compound & space group & system & method & result & experiment \\
\hline
Al2BInN4 & No. 111 & [001] axis strained uniaxially by +1% & DFT (PBEsol) & calculated lowest direct bandgap 1.996 eV & - \\
AlGaP2 & No. 160 & in the GaAlAs2 lattice & vdW-DF-cx & m_h* (harmonic average over directions) 0.214 m_e & - \\
NaSe2Y & No. 166 & - & GW (G0W0 from PBEsol) & calculated band gap E_g 3.01 eV & - \\
alpha-titanium & No. 194 & - & MEAM (force field) & minimum optical phonon frequency ω_min at the Γ point (imaginary modes negative) 170.4 cm⁻¹ & - \\
CsAu (cesium auride) & No. 221 & P = 4.5 GPa & DFT (PBEsol) & incompressibility 37 GPa & - \\
fluorite calcium fluoride & - & -0.5% isotropic strain within the (001) plane & DFT (PBEsol) & calculated lowest direct bandgap 7.488 eV & unstrained CaF2 (Fm-3m): smallest direct gap = 12.1 eV (far-UV reflectance) \\
YAlN2 & P3m1 & +3% biaxial strain in the (0001) plane & MACE-MPA-0+D3(BJ) (machine-learned potential) & strain energy 13.10 meV atom⁻¹; average in-plane stress (tensile positive) 4.451 GPa & - \\
NaCl-type calcium selenide & - & - & DFT (PBE) & volume 26.7 Å³/atom & - \\
AuHf2 & No. 139 & - & DFT (PBE) & volume 20.6 Å³/atom & volume = 20.19 Å³/atom (diffraction) \\
rock-salt zirconium nitride & - & P = 2.5 GPa & DFT (PBEsol) & near-Fermi-level density of states (DOS, window half-width ≈ 0.2 eV) 0.322 states/eV per atom; avg. Fermi velocity v_F 10.46 10⁵ m/s; polarization-averaged intraband plasma energy 8.984 eV; directionally averaged resistivity–mean free path product 6.539 10⁻¹⁶ Ω m² & ZrN (Fm-3m): plasma energy = 7.66 eV (film, 295 K, Drude-Lorentz fit to published optical spectra) \\
As2BGa & No. 115 & [110] axis strained uniaxially by -2.4% & DFT (PBEsol) & cell length a 3.621 angstrom; c lattice constant 5.394 angstrom; ρ 5.411 g/cm3; avg. NN distance r_NN 2.203 angstrom; min. As–1NN distance 2.142 angstrom; longest As–X distance (X = first-shell neighbor) 2.385 angstrom & - \\
cuprite (cuprous oxide) & - & [001] axis strained uniaxially by +1.5% & DFT (r2SCAN) & volume 12.9 Å³/atom & unstrained Cu2O (Pn-3m): volume = 12.96 Å³/atom (diffraction) \\